DFT results

PET-MAD-S 1.6+D3(BJ) (machine-learned potential) run on ordered Ga₁.₅Al₀.₅O₃ (Cm), +1.6% uniaxial strain along [010], other dimensions held finished: strain energy per atom = 2.838 meV atom⁻¹, uniaxial stress (+ tensile, − compressive) = 5.541 GPa
PET-OMat-S (machine-learned potential) run on Mg4As2S (P3m1), P3m1 order with 50% unlike pairs finished: configurational energy relative to the ordered P6̄m2 structure containing 100% unlike pairs = 76.12 meV atom⁻¹
GGA-PBE run on Ba₂O₆TiZr (Fm3̄m), at 5 GPa finished: cell parameter a = 8.179 Å, density ρ = 6.189 g/cm³, average nearest-neighbour interatomic distance = 2.179 Å, shortest Ti–X distance (X in the first shell) = 1.987 Å, maximum first-shell bond length around titanium = 1.987 Å, change in cell volume = -2.957 %
SevenNet-l3i5 (machine-learned potential) run on F₆RbSb (R3̄) finished: formation enthalpy = -2.6 eV per atom
MACE-MPA-0 (machine-learned potential) run on Cs2Te3 (Cmc21) (remark: doubtful: it relaxed to a cell whose proportions differ from the given one's by over 8%) finished: GH = 5.15 GPa, Hill-averaged Young's modulus = 13.11 GPa, Voigt-Reuss-Hill Poisson ratio ν_VRH = 0.273, polycrystalline longitudinal sound velocity = 1.947 km s⁻¹, vt (polycrystal) = 1.088 km s⁻¹, Debye temperature ΘD from the average sound velocity = 98.20 K
GGA-PBE run on Ge₁₁Si (P3m1), -1.5% uniaxial strain along [11-20] finished: average lateral strain = 0.249 %
GGA-PBE run on AsBaCo₂O₈P (R3) finished: cell parameter a = 4.903 Å, lattice constant c = 24.48 Å, density ρ = 4.782 g/cm³, average nearest-neighbour interatomic distance = 1.803 Å, shortest Co–X distance (X in the first shell) = 2.061 Å, maximum first-shell bond length around cobalt = 2.122 Å
GGA-PBE run on Ga₅N₆Sc (P3m1) finished: theoretical band-gap energy = 1.9 eV
PW91 run on MoS₂, two-dimensional structure finished: theoretical band-gap energy = 1.7 eV
GGA-PBEsol run on ordered GaP₀.₆As₀.₄ (R3m), -0.5% uniaxial strain along [0001] finished: theoretical smallest valence-to-conduction band gap at the same k-point = 1.013 eV; vs expt.: GaP0.6As0.4 (alloy, F-43m): smallest direct gap 2.16 eV (polycrystal, 1e+17 carriers per cm³, 300 K, electroreflectance)
GW (G0W0@PBE) run on CdTe finished: theoretical smallest valence-to-conduction band gap at the same k-point = 1.150 eV; vs expt.: band gap 1.5 eV (single crystal, 300 K, photoacoustic absorption edge)
PET-OMAD-S (machine-learned potential) run on W3Cu (P2/m) finished: formation enthalpy = 0.3 eV per atom